HfPtSSe3 in Pm, sheet, 1 layer | HSEsol (remark: doubtful) | electron affinity: 4.65 eV
HfZrV2S8 in C2/m | LDA | density of states within about 0.4 eV of the Fermi level: 0.560 states/eV per atom | spin polarisation near the Fermi level: 39.76 % | largest spin moment on one atom: 0.658 μB
Ga3PAsSb in P3m1, (11-20) surface, 4.1-Å-thick slab | HSE06 | computed smallest direct gap: 2.350 eV
Mg3ZnO4 in Pmm2, neutral O monovacancy (site 2 of 4), biaxial ε_∥ = +0.75% in (010) ({0001} in hexagonal indices), 32 atoms/cell, μ_i from the pure elements | PBE (remark: doubtful: it includes the strain energy of another functional's geometry) | defect formation energy: 4.81 eV
Cd2ZnSTe2 in P3m1, (11-20) surface, 8.6-Å-thick slab | PBEsol | electron affinity: 3.94 eV
K2WBr3Cl3 in Fmm2 | SevenNet-l3i5 (machine-learned potential) | highest zone-centre vibration of the computed cell: 298.6 cm⁻¹
In4AlPAs4 in R3m, (11-20) surface, 6.4-Å-thick slab | PBE | mean distance to the nearest neighbour: 2.576 Å | distance between the film's outermost nuclei: 4.921 Å | shortest distance between two atoms: 2.446 Å
SrZrO3 in Imma | PBE | density: 5.334 g/cm³ | mean distance from Zr to its 6 nearest neighbours: 2.105 Å; vs experiment: SrZrO3 (Pnma): density = 5.48 g/cm³
InGaAlP3 in P3m1, neutral In monovacancy, 24-atom host supercell, chemical potentials taken from the elemental phases | rSCAN (remark: doubtful: it includes the strain energy of another functional's geometry) | defect formation energy: 4.21 eV
InAl3C3 in P-6m2, substitutional Sn on the Al site (4-fold site), 16.7% Sn substitution | r2SCAN | density of states within about 0.4 eV of the Fermi level: 0.188 states/eV per atom
Na2LiSbO4 in P-6m2, substitutional Zn on the Li site, at a (0001) biaxial strain of -1% (ordered structure's axes), site fraction 1/4 | SCAN (remark: doubtful: it includes the strain energy of another functional's geometry) | substitution energy: -0.38 eV
Y2ScAlO6 in R3 | LDA (remark: doubtful: it includes the strain energy of another functional's geometry) | energy of formation: -3.71 eV/atom
AuIn4 in Ccce, (110) surface, 5.6 Å film | PBEsol | surface energy: 0.56 J/m2
TiIrSi2 in P21/m, (010) surface, 8.0 Å film | PBE | work function: 4.77 eV
cubic InN, neutral N monovacancy, In-rich case, periodic cell with 32 atoms | WC (remark: doubtful: it includes the strain energy of another functional's geometry) | defect formation energy: 1.41 eV
Ta8C5 in R-3m, neutral Ta vacancy (3-fold site), 26-atom cell, Ta-rich | PET-MAD-S 1.6 (machine-learned potential) | defect formation energy: 4.00 eV
CsCl-type MgAu, neutral Mg monovacancy, Mg-rich case, periodic cell with 32 atoms | revPBE | defect formation energy: 2.05 eV
MgVSbO6 in Cm | MS2 (remark: doubtful: it includes the strain energy of another functional's geometry) | energy of formation: -2.14 eV/atom
Ga5AsSb4 in I-4, (1 0 0) surface, 19.0-Å-thick slab | MACE-MPA-0 (machine-learned potential) | surface energy: 0.61 J/m2
MoS2, two-dimensional structure | PBE | lattice constant a: 3.185 Å | mean distance to the nearest neighbour: 2.413 Å | height between the outermost atoms: 3.126 Å | mean distance from S to its 3 nearest neighbours: 2.413 Å
NaH in Fm-3m | PBE | bulk modulus: 24 GPa; vs experiment: bulk modulus = 19.4 GPa (powder, high-pressure X-ray diffraction)
beta-CuCl, (10-10) surface, 9.7-Å-thick slab | PBEsol | ionization energy: 5.45 eV
MgZn3O4 in Pm | r2SCAN | lattice constant a: 5.618 Å | lattice constant b: 3.251 Å | lattice constant c: 10.38 Å | density: 4.981 g/cm³ | mean distance to the nearest neighbour: 1.968 Å | β of the conventional cell: 90.09 °
ZrPtSi2 in Pmn21, (0 1 0) surface, 11.5-Å-thick slab | PET-MAD-S 1.6 (machine-learned potential) | surface energy: 1.77 J/m2